DFT results

Crystal  Symmetry  System  Method  Remark  Result  experiment
beta-Ga2Se3  Cc  -1% biaxial strain in the (100) plane  PBE  -  strain energy per atom 1.520 meV/atom; direction-averaged in-plane stress σip (positive for tension) -0.758 GPa  -
Cu2CdSnO4  P-3m1  at 4 GPa  PBEsol  -  cell volume per atom 13.9 Å3/atom  -
titanium molybdenum sulfide TiMoS4  P-6m2, hexagonal  +1.5% shear, axes [11-20] and [1-100]  GFN1-xTB (tight binding)  doubtful: the gap is so narrow that the bands may be crossed or inverted  calculated Eg^dir 0.420 eV  -
lead(II) oxide  Pmn21, orthorhombic  -  rev-vdW-DF2  -  cell volume per atom 19.1 Å3/atom  PbO (P4/nmm): volume 19.68 Å³/atom (77 K, diffraction)
Zr3Si5C8  P3m1  +2% uniaxial strain along [0001], other dimensions held  HSE06  -  calculated Eg 1.47 eV  -
rock-salt indium arsenide  -  -  LDA  -  mean density of states in a window of roughly ±0.2 eV centred on EF 0.551 states/eV per atom; average electron speed at the Fermi level 8.732 10⁵ m/s  -
CsRbSiBrI5  Imm2  +0.8% biaxial strain in the (001) plane  PBEsol  -  cell volume per atom 38.9 Å3/atom  -
ZnAl2SnO6  P-3m1  +2% biaxial strain in the (0001) plane  PBE+D3(BJ)  -  cell volume per atom 11.3 Å3/atom  -
CaH2GeO4  I-42d, tetragonal  pressurized to 6 GPa  r2SCAN  -  harmonic mean of the directional hole effective masses 2.545 m0  -
GeZrO4  Cmmm, orthorhombic  -  PBEsol  doubtful: it includes the strain energy of another functional's geometry  formation enthalpy -2.53 eV per atom  -
LiInBr2I2  P2/m  -  PET-OMAD-S+D3(BJ) (machine-learned potential)  -  cell volume per atom 28.3 Å3/atom  -
AgAsS2  R-3m, rhombohedral  -  PBE+D3(BJ)  -  Voigt–Reuss–Hill shear modulus 28.90 GPa; Hill-averaged Young's modulus 77.64 GPa; elastic stiffness c11 139.2 GPa; elastic stiffness c12 53.05 GPa; elastic stiffness c13 64.67 GPa  -
L12 MnNi3  -  -  PW91  -  mean density of states in a window of roughly ±0.2 eV centred on EF 0.918 states/eV per atom; average electron speed at the Fermi level 2.872 10⁵ m/s; spin polarization around the Fermi energy -1.71 %; largest on-site spin moment 3.234 μ_B  ordered moment 3.18 μB (for Mn, ordered alloy, average Mn moment)
TiAl  P-6m2  at 12 GPa  PBEsol  without LO-TO splitting  ω_max(Γ) 392 cm⁻¹  -
Zn7S4Se3  R3m, rhombohedral  under biaxial strain of +1.6% in the (0001) plane, other dimensions fixed  r2SCAN  -  electron effective mass 0.16 m0  -
cadmium zinc sulfide Cd3Zn2S5  R3m, rhombohedral  -  PBE  -  harmonic mean of the directional hole effective masses 0.376 m0  -